Simulation summary

Calculations on O substituting for C (site 3 of 3) in monoclinic Nb6C5 (C2/m) (20% O) with DFT (PBE) yield an average DOS within approximately ±0.4 eV of the Fermi level of 0.451 states/eV per atom.

With DFT (PBEsol), we obtain for zinc-blende magnesium selenide(110) (12.6 Å thick film) a calculated E_gap of 2.70 eV. As measured, bulk MgSe (zinc blende, F-43m) has a band gap of 4.05 eV (300 K).

Calculations on spinel ZnGa2O4 (Fd-3m) with r2SCAN meta-GGA yield a calculated maximum gap around the Fermi energy of 3.176 eV and a calculated HOMO-LUMO gap of 3.176 eV.

With DFT (PBEsol), we obtain for NbW2Si6 (C2/m) an average DOS within approximately ±0.2 eV of the Fermi level of 0.278 states/eV per atom.

With PBE+D3(BJ), we obtain for the (11-20) surface of InGaAs2 (R3m) (10.6 Å film) a valence band maximum below the vacuum level of 4.81 eV.

With rev-vdW-DF2, we obtain for Mo₂SSe₃ (Pmn2₁, no. 31) a V/N of 19.9 Å³/atom.

Calculations on Cd₂PCl(112̄0) (P3m1, no. 156) (4.3 Å thick film) with HSE03 yield a calculated lowest direct bandgap of 2.875 eV.

With DFT (PBE), we obtain for a (001)-oriented slab of NiFe₄ (thickness ~7 Å, Ru replacing the outermost Fe atoms) a vacuum work function of 4.52 eV.

Calculations on Co₂FeSi₆(101̄0) (P3̄m1, no. 164) (13.0 Å thick film) with DFT (PBEsol) (remark: doubtful) yield an average DOS within approximately ±0.2 eV of the Fermi level of 0.601 states/eV per atom.

With DFT (PBE), we obtain for GaInAsSb(010) (Pmm2, no. 25) (15.4 Å thick film) (remark: doubtful: the gap is so narrow that the bands may be crossed or inverted) a calculated E_gap of 0.08 eV.

With DFT (PBE), we obtain for a neutral v_O center in NbZrBa₂O₆ (Fm3̄m, no. 225) (30-atom supercell) an average DOS within approximately ±0.4 eV of the Fermi level of 0.295 states/eV per atom.

With r2SCAN meta-GGA, we obtain for RbBSe₃ (P2₁/c, no. 14) a ΔHf of -0.67 eV per atom.

Calculations on a neutral H interstitial in In2NP (R3m) (28-atom cell, from the pure elements) with PET-OMat-S (machine-learned potential) yield a defect formation energy of -0.63 eV.

With AM05, we obtain for BiNaSSe (R3m, no. 160) a ΔHf of -0.78 eV per atom.

With optB88-vdW, we obtain for the (010) surface of RbAuI3 (C2/m) (11.8 Å film) an EA of 5.41 eV.

Calculations on a neutral Y vacancy in AuCu3-type YIn3 (Pm-3m) (32-atom cell) with r2SCAN meta-GGA yield an average nearest-neighbor outward relaxation at the defect site of -0.105 angstrom and a largest host-atom relaxation distance of 0.105 angstrom.

Calculations on YCI (C2/m, no. 12) with r2SCAN+D3(BJ) yield a V/N of 24.5 Å³/atom. Experimentally, YCI (C2/m) has a volume of 24.03 Å³/atom (diffraction).

With DFT (PBEsol), we obtain for Heusler GaMnCo₂(110) (Fm3̄m, no. 225) (8.0 Å thick film) (remark: doubtful) a magnetization M of 1.14 μ_B/atom.

Calculations on PbZr₂SiO₈ (I4̄m2, no. 119) with DFT (PBEsol) (remark: doubtful) yield a hole effective mass (harmonic mean over directions) of 1.495 m0.

With DFT (PBE), we obtain for an In_Mg center (site 2 of 2) in SnAlMg₆ (P6̄m2, no. 187) (on 1 of 18 sublattice sites) an a of 6.259 angstrom, a unit-cell parameter c of 5.147 angstrom, a ⟨d⟩ from the doped site to its 12 NNs of 3.166 angstrom and a change in average atomic volume of 0.775 %.

Calculations on bismuth telluride (Bi₂Te₃) (R3̄m, no. 166) with DFT-LDA (remark: doubtful: the gap is so narrow that the bands may be crossed or inverted) yield a calculated E_gap of 0.14 eV. Measurements on it find a band gap of 0.15 eV (tellurobismuthite).

Calculations on HfTiTaNbB8 (Pmmm) with SevenNet-0 (machine-learned potential) yield a bulk modulus K of 272 GPa.

Calculations on substitutional vanadium on the tungsten site in alpha-tungsten disilicide (doped at 1 in 9, biaxially strained by +2% in the (001) plane) with DFT (PBEsol) yield an a of 3.266 angstrom, a unit-cell parameter c of 7.756 angstrom, a ⟨d⟩ from the doped site to its 10 NNs of 2.606 angstrom and a change in average atomic volume of -0.159 %.

With HSE06@PBE, we obtain for β-gallium oxide(100) (C2/m, no. 12) (17.9 Å thick film) an EA of 4.43 eV. As measured, it has an electron affinity of 4 eV (single crystal, (100) face, photoemission spectroscopy).